Calculated properties

Crystal; Symmetry; System; Functional; Remark; Result; measured
CoPdGeSi; P21; -; DFT (PBE); doubtful: it includes the strain energy of another functional's geometry; formation energy -0.23 eV atom⁻¹; -
2H-gallium(III) arsenide; -; -; bond-order (force field); -; mean atomic volume 22.7 A^3/atom; GaAs (F-43m): volume = 22.59 Å³/atom (diffraction)
AlInS₃; R32; substitutional Sn on the In site, on 1 of 6 sublattice sites; DFT (PBEsol); -; "computed largest energy gap near the Fermi level 0.777 eV; computed occupied-unoccupied gap 0.000 eV"; -
TaNbCN; R-3m; -; DFT (PBEsol); -; average DOS within approximately ±0.2 eV of the Fermi level 0.287 states/eV per atom; -
Zn₃MgS₄; Pm; substitutional As on the S site (site 1 of 4), on 1 of 16 sublattice sites; DFT-LDA; -; "computed largest energy gap near the Fermi level 1.984 eV; computed occupied-unoccupied gap 0.044 eV"; Zn0.75Mg0.25S (alloy, P63mc): band gap = 3.95 eV (film, 300 K, optical transmission)
TiOF (titanium(III) oxyfluoride); R-3m; (0001) surface plane, 11.5-Å-thick slab; DFT (PBEsol); -; "average distance from each atom to its closest neighbor 2.087 Å; slab thickness between the outermost nuclei 10.34 Å; shortest interatomic distance 1.992 Å"; -
MoWSe₄; Pmma; 2D slab, number of layers: 4; r²SCAN+rVV10; -; electron affinity χ 4.11 eV; -
β-lanthanum; -; substitutional Li atom, on 1 of 27 sublattice sites; r2SCAN meta-GGA; doubtful: the cells may differ in a second way, such as a distortion that only some of them made, so their differences needn't come from the stated change; average DOS within approximately ±0.4 eV of the Fermi level 1.487 states/eV per atom; -
ilmenite CdSnO3; R-3; (0001) surface, 15.0 Å film; DFT (PBEsol); -; specific surface energy 0.59 J/m^2; -
rhombohedral bismuth; -; (11-20) surface plane, 13.7-Å-thick slab; DFT-LDA; -; specific surface energy 0.55 J/m^2; Bi (phase not stated): mean surface energy = 0.5 J/m² (513 K)
TiVO4; Cmmm; -; BLYP; -; net magnetization 0.17 Bohr magnetons per atom; -
MnS (manganese(II) sulfide); R-3m; -; RPBE; -; highest spin moment of any atom 4.073 Bohr magnetons; MnS (α, Fm-3m): ordered moment = 5 μB (for Mn, low temperature, neutron diffraction)
half-Heusler NiScSb; -; neutral Sc-site vacancy, relative to the pure elements, supercell of 24 atoms; r²SCAN+rVV10; doubtful: it includes the strain energy of another functional's geometry; ΔE_f 4.17 eV; -
beta-silicon nitride; -; (0001) surface plane, 4.4-Å-thick slab; HSE06@PBE; -; electron affinity χ 4.15 eV; Si3N4 (amorphous): electron affinity = 2 eV
AlZr₃; Pm-3m; (111) surface plane, 7.6-Å-thick slab; r2SCAN meta-GGA; doubtful: it includes the strain energy of another functional's geometry; specific surface energy 1.84 J/m^2; -
SnSiS₄; P-4m2; -; PBE0; -; computed E_gap 3.07 eV; -